Computed values

## NbI3Br (P21/c)
r2SCAN+rVV10 results
computed band gap: 0.7 eV

## monoclinic BeGeN2 (Pm)
DFT-HSE06 results
computed band gap: 4.8 eV
observed: BeGeN2 (Pmc21): band gap 4.9 eV (powder, diffuse reflectance)

## BaCdOSe (P63mc)
DFT-HSE06 results
computed band gap: 2.7 eV

## monoclinic Se4S4 (P2/c)
G0W0 with spin-orbit coupling results
computed band gap: 2.9 eV

## tetragonal SrGa2S4 (I-4)
DFT-HSE06 results
computed band gap: 3.9 eV
observed: SrGa2S4 (orthorhombic, Fddd): band gap 4.4 eV

## monoclinic Pb2ZnWO6 (C2)
DFT-HSE06 results
computed band gap: 3.8 eV

## Cu2HfTeS2 (C2/m)
DFT-HSE06 results
computed band gap: 0.2 eV

## cubic Cs2AgAu (Fm-3m)
r2SCAN+rVV10 results
computed band gap: 0.3 eV

## monoclinic NaCrO2(SO4) (C2/m)
r2SCAN+U results
computed band gap: 1.8 eV

## cubic Ho3Pd8Te4 (Pm-3m)
DFT-r2SCAN results
remark: 4f levels left out
computed band gap: 0.0 eV

## scheelite-type CaCrO4
DFT-HSE06 results
computed band gap: 3.6 eV

## Lu4Co3 (I-43d)
DFT-r2SCAN results
computed band gap: 0.0 eV

## Ba2SmMoO6 (C2/m)
r2SCAN+U results
remark: 4f levels left out
computed band gap: 0.9 eV

## trigonal Pb2Bi2Te5 (P-3m1)
DFT-HSE06 results
computed band gap: 1.0 eV

## MnO(OH) (Cm)
r2SCAN+U+rVV10 results
computed band gap: 1.5 eV

## cubic RhF6 (Im-3m)
DFT-HSE06 results
computed band gap: 3.1 eV

## orthorhombic BaCaSb (Pnma)
DFT-HSE06 results
computed band gap: 0.0 eV

## rhombohedral Tb2O3 (R-3c)
DFT-HSE06 results
remark: 4f levels left out
computed band gap: 5.8 eV
observed: Tb2O3 (Ia-3): band gap 3.7 eV

## BeCO3 (Pma2)
DD-r2SCANH results
computed band gap: 10.8 eV

## monoclinic LuCu2ScS4 (Pm)
DD-r2SCANH with spin-orbit coupling results
computed band gap: 2.0 eV

## cubic Sr2Sn (Fm-3m)
DFT-PBE results
computed band gap: 0.5 eV

## Ca2TiTcO6 (P21/c)
DFT-r2SCAN results
computed band gap: 0.9 eV

## monoclinic Mn2Cr3S6 (C2/m)
DFT-r2SCAN results
computed band gap: 0.0 eV

## monoclinic Cs2Ta3I6Cl3 (C2/m)
DFT-HSE06 results
computed band gap: 1.7 eV